Compound	Space group	System	Method	Remark	Calculated energy band gap [eV]	observed
IrRh2Pt	I-4m2	-	HSE06	-	0.00	-
LuInC3N6	R3c	-	HSE06	-	4.09	-
Ba2AlAsO6	Fm-3m	-	LDA (VWN)	-	0.47	-
Na2BaO2	P-3m1	-	B3PW91	-	4.58	-
AlNbO4	P2/c	+2% biaxial strain in the (100) plane	PBEsol	-	3.09	-
Ca2GaSi3	Pmm2	-	PBEsol	-	0.00	-
ε-Bi2O3	Pccn	-1.5% biaxial strain in the (100) plane	r2SCAN	-	2.61	unstrained Bi2O3 (P21/c): band gap 2.8 eV (approximate)
Al5As4Sb	I-4m2	+0.5% uniaxial strain along [001]	r2SCAN	-	1.45	-
BaRa3Pd2O6	C2	-	r2SCAN	-	0.21	-
Sn3S3Se2Te	P3m1	on the lattice of Zr3S3Se2Te	vdW-DF3-opt2	-	0.00	-
MnTe	Cmc21	-1.2% biaxial strain in the (100) plane	DD-RSH-CAM	-	3.10	unstrained MnTe (P63/mmc): band gap 1.27 eV
KNbO3	Amm2	-0.8% biaxial strain in the (010) plane	DD-r²SCANH	-	4.11	-
MgHfN2	I41/amd	+2.4% uniaxial strain along [100]	revTPSS	-	0.69	-
Al2S3	C2/m	on the lattice of Ga2S3	HSE06+D3(BJ)	-	3.19	unstrained Al2S3 (wurtzite): band gap 4.1 eV (298 K)
YAg5Sb	P4/mmm	-	HSE06	doubtful: it relaxed to a cell whose proportions differ from the given one's by over 8%	0.00	-
Cd3MgS3Te	R3m	-	evGW0@r²SCAN	-	2.22	-